Computed values

formula; space group; system; theory; remark; result; experiment
ZrTi2Cr2N5; R3m; +1% uniaxial strain along [0001]; PBE; -; "lattice constant a 3.053 Å; lattice constant c 36.49 Å; density 6.106 g/cm³; mean distance to the nearest neighbour 2.120 Å; shortest distance from Cr to its first shell of neighbours 2.087 Å; longest distance from Cr to its first shell of neighbours 2.108 Å"; -
CuTl5Se8; P-42m, No. 111; -; PET-MAD-S 1.6 (machine-learned potential); without LO-TO splitting; top optical phonon 196 cm⁻¹; -
YIn3N4; Pm-3m; -; LDA; doubtful; density of states within about 0.2 eV of the Fermi level 0.028 states/eV per atom; -
NbWMo2; P2/m, No. 10; (001) biaxial strain, ε∥ = +2%, ε⊥ = 0; revTPSS; -; computed band gap 0.0 eV; -
Sn2Ti2SSe7; P3m1, No. 156; +0.8% strain applied along the [11-20] axis; rev-vdW-DF2; -; "lattice constant a 3.693 Å; lattice constant c 24.12 Å; density 5.325 g/cm³; mean distance to the nearest neighbour 2.619 Å; shortest distance from Sn to its first shell of neighbours 2.697 Å; longest distance from Sn to its first shell of neighbours 2.705 Å"; -
Cs4As3Cl3; Cm; -; PBEsol; -; energy of formation -1.1 eV per atom; -
Cs2AgBiF6; Fm-3m, No. 225; -; PBE; -; mean electron mass 0.74 electron masses; -
RhZr; Pm-3m, No. 221; -; PBE; -; volume 18 Å³ per atom; volume 17.24 Å³/atom (diffraction)